First-principles data

Ti2Cr2C3 (R3m) by r2SCAN -> calculated E<sub>gap</sub> 0.00 eV
MoWZr2S8 (P3m1) by LDA -> density of states within about 0.4 eV of the Fermi energy 0.226 states/eV per atom
Bi<sub>4</sub>Te<sub>4</sub>SeS (P2/m) by HSE06+D3 -> distance from bismuth to the closest atom in its first coordination shell 3.010 Å, distance from Bi to its farthest first-shell neighbor 3.070 Å
IrPd<sub>5</sub>Ni<sub>6</sub> (Pmm2) by MACE-MPA-0 (machine-learned potential) (remark: without LO-TO splitting) -> ω<sub>max</sub>(Γ) 245 cm-1
Ca<sub>2</sub>Ir<sub>3</sub>As<sub>4</sub> (P4mm), +1.5% uniaxial strain along [001], other dimensions held by r2SCAN -> calculated E<sub>gap</sub> 0.00 eV
C<sub>14</sub>H<sub>14</sub>N<sub>4</sub>O<sub>6</sub> (P-1), -1.2% uniaxial strain along [010] by PET-OMat-S+D3(BJ) (machine-learned potential) -> volume per atom 8.8 Å3/atom [observed: unstrained C14H14N4O6 (P-1): volume 9.12 Å³/atom (100 K, diffraction)]
Ir<sub>2</sub>Co<sub>8</sub>Ni (C2/m) by PBEsol -> density of states within about 0.4 eV of the Fermi energy 1.352 states/eV per atom, spin polarization around the Fermi energy -28.60 %, largest atomic spin magnetic moment 1.667 μ_B
Ta3Pd2 (I4/mmm), -3% biaxial strain in the (100) plane by PBEsol -> density of states within about 0.2 eV of the Fermi energy 0.733 states/eV per atom, energy relative to the unstrained structure 17.72 meV atom⁻¹, avg. in-plane stress (+ = tension) -5.481 GPa
ScNbRuIn (P4mm), +1.6% uniaxial strain along [100] by LAK -> density of states within about 0.2 eV of the Fermi energy 0.717 states/eV per atom, ⟨v<sub>F</sub>⟩ 2.660 10⁵ m/s
W<sub>5</sub>Te<sub>8</sub> (C2/m), +0.75% uniaxial strain along [001] by r2SCAN -> distance from W to its farthest first-shell neighbor 3.028 Å, mean transverse normal strain -0.163 %
Nb<sub>3</sub>VAu<sub>2</sub> (C2/m) by r2SCAN -> mass density 11.87 g/cm3, mean nearest-neighbour distance 2.743 Å, lattice parameter along the a axis 8.547 Å, cell length b 6.986 Å, unit-cell edge length c 7.099 Å, conventional unit cell angle β 107.1 deg
Ga<sub>4</sub>Al<sub>4</sub>Se<sub>7</sub>S (P3m1) by HISS -> calculated E<sub>gap</sub> 2.16 eV
Ca<sub>4</sub>As<sub>2</sub>HBr (R-3m) by PBEsol (remark: without LO-TO splitting) -> ω<sub>max</sub>(Γ) 665 cm-1
CrPt<sub>2</sub>In (P4/mmm), +1.2% biaxial strain in the (001) plane by r2SCAN -> largest atomic spin magnetic moment 3.806 μ_B, energy relative to the unstrained structure 2.415 meV atom⁻¹, avg. in-plane stress (+ = tension) 1.796 GPa
SrGeS2 (P4/mmm) by LDA (VWN) -> calculated minimum direct band gap 0.701 eV
CrPt (Pmma), -1% biaxial strain in the (001) plane by BEEF-vdW -> magnetic moment per atom 0.00 μ_B/atom
Pd2Ni2SnGe (C2/m) by HISS -> volume per atom 14.4 Å3/atom
BF2 (Fm-3m) by r2SCAN -> density of states within about 0.2 eV of the Fermi energy 0.678 states/eV per atom, ⟨v<sub>F</sub>⟩ 2.184 10⁵ m/s
Zr<sub>5</sub>Al<sub>2</sub>C<sub>3</sub> (R-3m), on the lattice of Ti5Al2C3 by r2SCAN -> mean nearest-neighbour distance 2.286 Å, average distance from the Zr site to its first coordination shell 2.185 Å
Pd<sub>3</sub>Ga<sub>2</sub> (P-3m1), on the lattice of Au3Ga2 by PBEsol -> density of states within about 0.2 eV of the Fermi energy 0.574 states/eV per atom
SrTaO<sub>2</sub> (C2/m) by PBEsol (remark: doubtful: it relaxed to a cell whose proportions differ from the given one's by over 8%) -> formation energy -1.95 eV atom⁻¹
Ba<sub>3</sub>LaZn<sub>4</sub> (P4/mmm) by HSE06 (remark: doubtful: it includes the strain energy of another functional's geometry) -> formation energy -0.19 eV atom⁻¹
C<sub>17</sub>H<sub>22</sub>B<sub>10</sub> (P-1), at 1 GPa by optPBE-vdW -> volume per atom 8.7 Å3/atom [observed: C17H22B10 (P-1) at ambient pressure: volume 9.63 Å³/atom (293 K, diffraction)]
Au<sub>6</sub>ZnGa (Fmmm) by r2SCAN -> density of states within about 0.4 eV of the Fermi energy 0.263 states/eV per atom
LuScCu<sub>2</sub>O<sub>2</sub>Se<sub>2</sub> (P4mm) by HSE06 -> calculated E<sub>gap</sub> 2.27 eV
NaBrF<sub>2</sub> (R-3m) by PBEsol -> lowest photon energy hν with α ≥ 10 μm⁻¹ 4.971 eV, power reflection coefficient at 589 nm 7.336 %, index of refraction at 589 nm 1.743, optical constant k at λ = 589 nm 0.001
FeCo<sub>6</sub>Pd (Pmm2) by EAM (force field) -> bulk elastic modulus 172 GPa
Nb<sub>2</sub>AlGa (Fdd2) by r2SCAN -> volume per atom 16.6 Å3/atom
MoTiSnS<sub>6</sub> (P3m1) by r2SCAN+rVV10 -> formation energy -0.91 eV atom⁻¹
Ti<sub>2</sub>TaMo<sub>5</sub> (P4/mmm) by r2SCAN -> density of states within about 0.4 eV of the Fermi energy 1.031 states/eV per atom, total-energy difference E − E(ordered I4/mmm) -1.483 meV atom⁻¹
NbAu2 (Fd-3m) by PET-OMat-S (machine-learned potential) -> volume per atom 18.5 Å3/atom [observed: NbAu2 (P6/mmm): volume 16.89 Å³/atom (diffraction)]
MgAg<sub>2</sub>ZrSe<sub>4</sub> (I-4), +3.6% biaxial strain in the (001) plane, other dimensions held by HSE06 -> calculated E<sub>gap</sub> 2.60 eV